Sr2SeSO2 (R3m)
functional: SevenNet-l3i5 (machine-learned potential)
shear modulus (VRH average): 18.99 GPa
E_VRH: 49.16 GPa
elastic modulus C11: 70.31 GPa
elastic modulus C12: 31.75 GPa
elastic modulus C13: 22.80 GPa
elastic modulus C33: 64.52 GPa

V5B2Si (I4/mcm)
functional: LDA
density of states N(E) averaged over approximately E_F ± 0.4 eV: 0.464 states/eV per atom

Ga3AlIr4 (Im-3m)
functional: PBE
remark: doubtful
density of states N(E) averaged over approximately E_F ± 0.2 eV: 0.356 states/eV per atom

Bi2Mg2Ba (P-3m1)
functional: PET-OMat-S (machine-learned potential)
V/N: 35 Å³/atom
experiment: volume 33.63 Å³/atom (diffraction)

Sn2Ni5Pd (Pmm2)
functional: PET-OMat-S (machine-learned potential)
heat of formation: -0.2 eV per atom

rock-salt MgSe (Fm-3m), -1.2% biaxial strain in the (111) plane
functional: PBEsol
energy difference ΔE with respect to the unstrained lattice: 2.645 meV/atom
direction-averaged in-plane stress σ_ip (positive for tension): -1.729 GPa

SnSi2Ge3 (Imm2), +1% uniaxial strain along [001], other dimensions held
functional: HSE06@PBE
calculated E_g: 0.8 eV

InSc2YN4 (I-4m2), (001)-plane biaxial strain: +1.5%, cell clamped out of plane
functional: PBEsol
remark: without LO-TO splitting
highest phonon wavenumber at q = 0 (without LO–TO splitting): 510 cm⁻¹

Al2Ni3Ti3 (Pm)
functional: PBE
density of states N(E) averaged over approximately E_F ± 0.2 eV: 0.883 states/eV per atom

WCrP2Cl2 (P-6m2), at 0.5 GPa
functional: rev-vdW-DF2
density of states N(E) averaged over approximately E_F ± 0.2 eV: 0.828 states/eV per atom

TaYBr7F (P1)
functional: PBE+D3(BJ)
V/N: 32 Å³/atom

TiP-type ZrAs
functional: PBEsol
V/N: 20 Å³/atom
experiment: volume 20.16 Å³/atom (diffraction)